First-principles data

Calculations on Lu₁₂CoTa₃O₂₈ in No. 1 with r2SCAN yield a volume of 12 Å³/atom. Calculations on Y₂Cu₂In in No. 127 with r2SCAN yield a volume of 21 Å³/atom. With r2SCAN, we obtain for Sc₇Ge₂Te₂(011) surface in No. 44 a surface energy of 0.9 J/m2. Calculations on Ca4Pd4Si3 in C2/c with r2SCAN yield a volume of 20 Å³/atom. Calculations on moganite (SiO₂) with r2SCAN (remark: without LO-TO splitting) yield a highest zone-center phonon of 1198 cm-1. When SiO2 (rutile (stishovite), P42/mnm) is measured, the highest zone-centre phonon is 967 cm⁻¹ (Raman scattering). With r2SCAN, we obtain for YSeF in No. 63 a formation energy of -3.2 eV/atom. Calculations on inverse perovskite Ba₃PbO(110) surface in No. 221 with RPBE yield an adsorption energy of O by RPBE of -0.91 eV, an adsorption energy of C by RPBE of 3.83 eV and an adsorption energy of C less that of O by RPBE of 4.74 eV. Calculations on Ti₃N₂(011) surface in No. 71 with r²SCAN+rVV10 yield a work function of 3.6 eV.